Calculated properties

tetragonal La5Si3 in I4/mcm by DFT-PBEsol -> volume 26.6 Å³/atom; vs expt.: volume 28.05 Å³/atom (diffraction)